Calculated properties

According to r2SCAN, LiVN2 (Pna2_1, No. 33) has a V/N of 11.2 Å^3/atom.

According to r2SCAN, LaVO3 (lanthanum vanadium trioxide) (Pnma, No. 62) has a V/N of 12.0 Å^3/atom. Experimentally, it has a volume of 12.08 Å³/atom (diffraction).

According to r2SCAN, Mn3Co (Cmcm, No. 63) has a V/N of 12.9 Å^3/atom.

At the r²SCAN+rVV10 level, BeZnSi2P4 (I-4, No. 82) shows a V/N of 17.7 Å^3/atom.

At the r2SCAN level, α-silver gallate shows a V/N of 12.0 Å^3/atom. As measured, AgGaO2 (Pna21) has a volume of 13.59 Å³/atom (293 K, diffraction).

At the r2SCAN level, Y2S3 (diyttrium trisulfide) (Pnma, No. 62) shows a V/N of 21.6 Å^3/atom. As measured, Y2S3 (P21/m) has a volume of 23.57 Å³/atom (293 K, diffraction).

According to r2SCAN, TaVNi (Amm2) has a V/N of 13.7 Å^3/atom.

At the r2SCAN level, Sc2Rh5BeB2 (P4/mbm, No. 127) shows a V/N of 12.5 Å^3/atom.